First-principles data

CuCr2O4 [I41/amd] / HSE06 / largest atomic moment 2.48 μB / magnetisation 1.14 T; vs experiment: ordered moment = 2.61 μB (for Cr, the total of its ferrimagnetic and antiferromagnetic components, at 2 K, by neutron diffraction, on a powder), saturation moment per atom = 0.071 μB (tetragonal spinel (c/a < 1), approximate)
Y2Mn2Co15 [R-3m] / r2SCAN / largest atomic moment 3.49 μB / magnetisation 1.50 T / size of the spin polarisation at Fermi level 45 % / lead of parallel spins over the best other order 112 meV per magnetic atom
calcium iridium oxide Ca4IrO6 [No. 167] / HSE06 (remark: the magnetic order is undecided) / largest atomic moment 0.50 μB / magnetisation 0.08 T / lead of parallel spins over the best other order -1 meV per magnetic atom; vs experiment: ordered moment = 0.42 μB (for Ir, taking the moments' arrangement from a calculation, at 4 K, by neutron diffraction, on a powder)
magnesium cobalt manganese oxide MgCo2Mn2O8 [No. 44] / r2SCAN+U / largest atomic moment 2.65 μB / magnetisation 0.00 T / lead of parallel spins over the best other order -1 meV per magnetic atom
Hf2Ti3Ga4 [P21/c] / r2SCAN (remark: the magnetic order is undecided) / largest atomic moment 0.90 μB / magnetisation 0.00 T / size of the spin polarisation at Fermi level 0.00 % / lead of parallel spins over the best other order -7 meV per magnetic atom
Cu3(SeO3)2F2 [C2/m] / r2SCAN+U+rVV10 / largest atomic moment 0.74 μB / magnetisation 0.00 T / lead of parallel spins over the best other order -40 meV per magnetic atom
intermetallic Ni5Pt2 [No. 12] / r2SCAN / largest atomic moment 0.89 μB / magnetisation 0.65 T / size of the spin polarisation at Fermi level 75 % / lead of parallel spins over the best other order 60 meV per magnetic atom
Co7O2(AsO6)(AsO4) [Imma] / r2SCAN+U / largest atomic moment 2.59 μB / magnetisation 0.00 T / lead of parallel spins over the best other order -26 meV per magnetic atom
zirconium cobalt germanide ZrCoGe [No. 62] / r2SCAN / largest atomic moment 1.19 μB / magnetisation 0.00 T / size of the spin polarisation at Fermi level 0.00 % / lead of parallel spins over the best other order -11 meV per magnetic atom
Co2Ni5 [C2/c] / r2SCAN / largest atomic moment 2.03 μB / magnetisation 1.17 T / size of the spin polarisation at Fermi level 74 % / lead of parallel spins over the best other order 51 meV per magnetic atom
thulium titanium germanide TmTiGe [No. 129] / r2SCAN (remark: 4f moments left out) / largest atomic moment 0.71 μB / magnetisation 0.10 T / size of the spin polarisation at Fermi level 34 % / lead of parallel spins over the best other order 5 meV per magnetic atom
intermetallic Pr4FeSn8 [No. 25] / r2SCAN (remark: 4f moments left out) / largest atomic moment 2.60 μB / magnetisation 0.00 T / size of the spin polarisation at Fermi level 0.00 % / lead of parallel spins over the best other order -58 meV per magnetic atom